First-principles data

Crystal; Symmetry; System; Method; Remark; Result; experiment
WC-type WN; -; +1.2% [1-100] uniaxial strain; DFT (LDA); without LO-TO splitting; top zone-centre optical mode 492 cm^-1; -
O6 Pb1 Sr1 Ti2; Imm2, No. 44; +3% [001] uniaxial strain; LDA+U; -; me* 0.94 m_0; -
Al4 Eu1 Ga2 Pt6; Immm, No. 71; -; PBE+U; -; atomic volume 17 Å^3/atom; -
Cr1 N1; I4/mmm, No. 139; -2.4% [110] uniaxial strain; SevenNet-l3i5 (machine-learned potential); -; atomic volume 9 Å^3/atom; unstrained Cr1 N1 (Fm-3m): volume = 8.92 Å³/atom (diffraction)
Hg3 Mg1 S8 Zn4; Pm, No. 6; -; SevenNet-0 (machine-learned potential); -; "polycrystalline shear modulus in the Voigt-Reuss-Hill approximation 20.23 GPa; polycrystalline Young's modulus (Hill) 54.16 GPa"; -
Co1 Cu1 Ni1 Sn1; P21/m, No. 11; -1.5% [001] uniaxial strain; DFT-PBE; -; "N(E) within ~0.2 eV of EF 0.964 states/eV per atom; spin polarization around the Fermi energy -49.09 %; largest atomic spin magnetic moment 1.215 μB; elastic strain energy 1.416 meV per atom; σ (uniaxial, tension positive) -2.323 GPa"; -
Ge4 Si3 Ti1; P-43m, No. 215; -; DFT-PBE; -; computed minimum direct energy gap 0.574 eV; -
Cl3 Cs2 I3 Zr1; R3m, No. 160; -; HSE06@PBE; -; computed E_gap 3.3 eV; -